rhombohedral Al4C3 (R-3m, #166), biaxial ε∥ = +0.5%, (0001) plane; PBEsol; elastic stiffness constant C33 366.1 GPa; elastic stiffness constant C44 105.2 GPa; strain-induced change in total energy 0.694 meV per atom; average in-plane stress (σxx + σyy)/2 (tensile > 0) 2.124 GPa; Poisson's ratio (Hill) 0.215; polycrystalline longitudinal sound velocity 10.25 km/s
AlB2-type ZrB2; PBE; product of resistivity and electron mean free path along the c direction 24.59 10⁻¹⁶ Ω m²
gray tin (Sn), biaxial ε∥ = -1%, (001) plane; PBEsol; θD^el 199.6 K [measured: unstrained Sn (gray, Fd-3m): Debye temperature = 210 K]
hexagonal GaN; PBEsol; bulk elastic modulus 188 GPa [measured: bulk modulus = 188 GPa (hexagonal)]
Mg3STe2 (I-4m2, #119); PBEsol; Δn (ne − no) 0.025
Si2CSn (Fmm2, #42), uniaxial strain ∥ [001]: +1%; r²SCAN; maximum first-shell C–neighbour separation r_max 1.920 angstrom; average transverse strain -0.230 %
aurostibite (AuSb2), at p = 8 GPa; PET-OMAD-S (machine-learned potential); polycrystalline longitudinal sound velocity 3.874 km/s; transverse elastic wave velocity in the polycrystal 1.625 km/s; θD^el 192.8 K [measured: AuSb2 (Pa-3) at ambient pressure: Debye temperature = 152 K (from 197Au recoil-free fraction, Mössbauer recoil-free fraction)]
zinc-blende ZnSe; r²SCAN; electron effective mass 0.13 m_e [measured: electron mass = 0.13 m_e]
cubic SrF2, biaxial ε∥ = -0.75%, (110) plane; HSE06@PBE; calculated minimum vertical band gap 9.208 eV
Cs3RbF4 (Pm-3m); LDA; formation energy per atom -2.88 eV atom⁻¹
GaBPSb (P3m1), -3% uniaxial strain along [0001]; MACE-MPA-0 (machine-learned potential); volume 19.5 Å3/atom
Li2PdGa (F-43m, #216); PET-OMAD-S (machine-learned potential); polycrystalline shear modulus in the Voigt-Reuss-Hill approximation 27.62 GPa; isotropic Young's modulus in the Voigt–Reuss–Hill (VRH) scheme 73.54 GPa; elastic stiffness constant C11 87.63 GPa; elastic stiffness constant C12 65.29 GPa; elastic stiffness constant C44 49.78 GPa; Poisson's ratio (Hill) 0.332